Simulation summary

crystal; symmetry; theory; longitudinal velocity of sound [km/s]; v_T [km/s]; Debye temperature (Θ_D) [K]; measured
CsCl-type TiFe; -; vdW-DF2; 6.77; 3.71; 513; Debye temperature = 529 K (CsCl type, Mossbauer lattice temperature from 78-295 K slope, bare Fe atom mass assumed, 57Fe Mossbauer recoil-free fraction)
rock-salt nickel monoxide; -; AM05; 6.67; 3.19; 510; longitudinal speed of sound = 6.58 km/s (298 K), transverse speed of sound = 3.68 km/s (293 K), Debye temperature = 579 K (298 K, from elastic constants, sound velocities)
hexagonal close-packed ruthenium metal; -; LAK; 6.70; 3.91; 535; longitudinal speed of sound = 6530 m/s, or 6.53 km/s, transverse speed of sound = 3740 m/s (hcp), Debye temperature = 600 K (0 K)
rock-salt cadmium(II) oxide; -; MS2; 5.10; 2.47; 352; Debye temperature = 450 K
AlB2-type TaB2; P6/mmm; PBE+D3; 6.96; 4.13; 653; Debye temperature = 545 K
hexagonal BaSn5; P6/mmm; AM05; 3.06; 1.63; 174; Debye temperature = 182 K (roughly, from the low-temperature heat capacity, on a single crystal)
tetragonal thulium nickel borocarbide; I4/mmm; r2SCAN; 6.11; 3.15; 474; TmNi2B2C (phase not stated): Debye temperature = 320 K (1.5 to 400 K, calorimetric, specific heat)
α-hafnium metal; -; revPBE+D3; 3.76; 2.10; 250; longitudinal speed of sound = 3.86 km/s (ultrasonic), transverse speed of sound = 2000 m/s (hcp), Debye temperature = 256 K (hcp (α), 0 K)
chalcopyrite copper indium selenide; I-42d; SCAN; 4.04; 2.04; 232; longitudinal speed of sound = 3.77 km/s (diamond-like, literature experiment), transverse speed of sound = 2.1 km/s (diamond-like, literature experiment), Debye temperature = 222 K (limit T to 0 K)
corundum-type titanium sesquioxide; -; LDA; 8.81; 4.38; 681; longitudinal speed of sound = 8.523 km/s (α-Al2O3 type, 300 K, Hill average of single-crystal constants, ultrasonic pulse), transverse speed of sound = 4.543 km/s (α-Al2O3 type, 296 K, Hill average of single-crystal constants, ultrasonic pulse), Debye temperature = 674 K (corundum, calorimetric)
α-Ti; P63/mmc; rVV10; 6.25; 3.21; 413; longitudinal speed of sound = 6070 m/s, or 6.07 km/s (298 K), transverse speed of sound = 3.1 km/s (iodide titanium crystal bar), Debye temperature = 420 K (low-temperature value)
manganese(II) orthosilicate olivine; -; MS2; 6.78; 3.38; 497; longitudinal speed of sound = 6.99 km/s (300 K, isotropic average, from elastic constants), transverse speed of sound = 3.636 km/s (olivine, single crystal, 298 K, Hill average of single-crystal constants, resonance), Debye temperature = 535.2 K (olivine, single crystal, 298 K, from elastic constants, Hill average of single-crystal constants, resonance)
rock-salt rubidium iodide; -; vdW-DF3-opt2; 2.35; 1.27; 105; longitudinal speed of sound = 2.245 km/s (298 K), transverse speed of sound = 1.198 km/s (298 K), Debye temperature = 115 K (calorimetric, fit at T near theta/2)
double perovskite barium nickel tungstate; -; LDA; 5.75; 3.13; 449; -
ZnTe; F-43m; MS2; 3.82; 2.10; 228; longitudinal speed of sound = 3.8 km/s (298 K), Debye temperature = 225 K (cubic, single crystal)
zinc-blende carborundum; -; vdW-DF3-opt2; 12.1; 7.68; 1140; "longitudinal speed of sound = 11.2 km/s (cubic), Debye temperature = 1200 K (3C); SiC (phase not stated): transverse speed of sound = 7750 m/s (ceramic, ultrasonic pulse-echo)"
B1 rubidium chloride; -; optB88-vdW; 3.24; 1.74; 165; longitudinal speed of sound = 3.056 km/s (rock salt, 295 K, Hill average from single-crystal stiffnesses, ultrasonic pulse), transverse speed of sound = 1.65 km/s (298 K), Debye temperature = 165 K (calorimetric, low-temperature limit)
fcc elemental silver; -; LAK; 3.18; 1.49; 183; longitudinal speed of sound = 3.6 km/s (isotropic), transverse speed of sound = 1.61 km/s (polycrystal, 295 K), Debye temperature = 220 K (fcc)
CrB-type niobium monoboride; Cmcm; optB88-vdW; 8.32; 5.07; 737; Debye temperature = 566 K (calorimetric, traces of Nb3B2, low-temperature specific heat)
zinc-blende InSb; F-43m; r2SCAN; 3.63; 2.01; 202; longitudinal speed of sound = 3.8 km/s, transverse speed of sound = 1.91 km/s (293 K), Debye temperature = 202 K
chalcopyrite copper indium ditelluride; -; revPBE; 3.37; 1.83; 189; longitudinal speed of sound = 3.516 km/s (polycrystal, 295 K, ultrasonic pulse-echo), transverse speed of sound = 1.853 km/s (polycrystal, 295 K, ultrasonic pulse-echo), Debye temperature = 191 K (calorimetric, low-temperature heat capacity)
H-phase Ti2CS; -; optB88-vdW; 8.81; 5.37; 758; longitudinal speed of sound = 8180 m/s (polycrystal), transverse speed of sound = 5.2 km/s (hexagonal 211 MAX phase, ceramic, 300 K, ultrasonic echo-pulse), Debye temperature = 611 K (211 MAX phase, calorimetric)
Cr2AlC MAX phase; P63/mmc; PBE+D3; 8.34; 5.11; 759; longitudinal speed of sound = 7550 m/s (211 MAX phase), transverse speed of sound = 4.45 km/s (polycrystal, ultrasonic speeds of sound), Debye temperature = 644 K (polycrystal, from elastic constants, ultrasonic speeds of sound)
CdSiP2; I-42d; rVV10; 5.72; 3.18; 373; Debye temperature = 282 K (chalcopyrite)
CdSb-type zinc monoantimonide; -; SCAN; 3.94; 2.27; 259; longitudinal speed of sound = 4.088 km/s (polycrystal, 295 K, ultrasonic pulse-echo), transverse speed of sound = 2.245 km/s (300 K, Hill average of the ultrasonic elastic constants of Balazyuk et al.), Debye temperature = 225 K (orthorhombic, 80 K)
tetragonal Na2Ti2As2O; I4/mmm; PBE; 5.31; 3.08; 377; -
alpha-lanthanum(III) sulfide; -; rev-vdW-DF2; 4.95; 2.68; 305; Debye temperature = 317 K (α)
α-antimony tritelluride; -; vdW-DF2; 2.63; 1.52; 143; longitudinal speed of sound = 2.95 km/s (polycrystal, 300 K, resonant ultrasound), transverse speed of sound = 1.75 km/s (polycrystal, 300 K, resonant ultrasound), Debye temperature = 162 K
cubic niobium iron antimonide; F-43m; r2SCAN; 5.87; 3.21; 409; Debye temperature = 375 K (polycrystal, calorimetric, C/T vs T² fit below 11 K)
tetragonal GdRh2Si2; I4/mmm; BEEF-vdW; 5.64; 3.26; 419; -
Li2Pd3B; P4332; revPBE; 4.61; 2.04; 285; Debye temperature = 228 K (from the heat capacity)
chalcopyrite ZnGeAs2; I-42d; optB88-vdW; 4.62; 2.68; 308; transverse speed of sound = 2.73 km/s, Debye temperature = 263 K (from elastic constants)